Calculated properties

According to r2SCAN, SnGe3Si6 (#160) ((0001) plane strained biaxially by +1.2%) has a lattice parameter along the a axis of 4.022 Å, a c of 48.55 Å, a calculated density of 3.700 g/cm3, a nearest-neighbor distance averaged over all atoms of 2.403 Å, a shortest bond length from Si to its first coordination sphere of 2.347 Å and a distance from silicon to the furthest atom in its first coordination sphere of 2.521 Å.
According to r2SCAN, Mg2Co3Ga (#166) ((0001) plane strained biaxially by -2%) has a lattice parameter along the a axis of 4.799 Å, a c of 12.17 Å, a calculated density of 6.059 g/cm3, a nearest-neighbor distance averaged over all atoms of 2.544 Å, a shortest bond length from Ga to its first coordination sphere of 2.456 Å and a distance from gallium to the furthest atom in its first coordination sphere of 2.456 Å.
At the r2SCAN level, WRu3Si4 (R3) shows a lattice parameter along the a axis of 6.701 Å, a c of 8.228 Å, a calculated density of 9.331 g/cm3 and a nearest-neighbor distance averaged over all atoms of 2.391 Å.
At the r²SCAN+D3(BJ) level, ZrS2 (R-3m) (-1.5% biaxial strain in the (0001) plane) shows a lattice parameter along the a axis of 3.619 Å, a c of 18.04 Å, a calculated density of 3.783 g/cm3, a nearest-neighbor distance averaged over all atoms of 2.551 Å, a shortest bond length from S to its first coordination sphere of 2.551 Å and a distance from sulfur to the furthest atom in its first coordination sphere of 2.551 Å. Experimentally, unstrained ZrS2 (C6 (CdI2 type), P-3m1) has a density of 3.87 g/cm³ (298 K).
At the r2SCAN level, Au2InAlS2Se2 (#5) ((010) plane strained biaxially by -1%) shows a lattice parameter along the a axis of 8.080 Å, a calculated density of 6.361 g/cm3, a nearest-neighbor distance averaged over all atoms of 2.360 Å and a (010) out-of-plane strain of 1.209 %.
At the r2SCAN level, NbZnPt2 (P4/mmm) shows a lattice parameter along the a axis of 2.801 Å, a c of 3.949 Å, a calculated density of 14.70 g/cm3, a nearest-neighbor distance averaged over all atoms of 2.796 Å, an average nearest-neighbor distance around Nb (CN = 12) of 2.798 Å and an average nearest-neighbor distance around Zn (CN = 12) of 2.798 Å.
According to r2SCAN, β-Ga2Se3 ((001) plane strained biaxially by +1.6%) has a lattice parameter along the a axis of 6.830 Å, a b lattice parameter of 12.00 Å, a c of 6.675 Å, a calculated density of 4.833 g/cm3, a nearest-neighbor distance averaged over all atoms of 2.389 Å and a shortest bond length from Ga to its first coordination sphere of 2.344 Å. Experiment gives Ga2Se3 (Cc) a = 6.66 Å (diffraction structure determination, on the paper's own axes).
According to r2SCAN, GaAl7N8 (#65) ((001) plane strained biaxially by +1%) has a lattice parameter along the a axis of 5.800 Å, a b lattice parameter of 16.40 Å, a c of 2.863 Å, a calculated density of 4.519 g/cm3, a nearest-neighbor distance averaged over all atoms of 2.027 Å and a shortest bond length from Al to its first coordination sphere of 2.004 Å.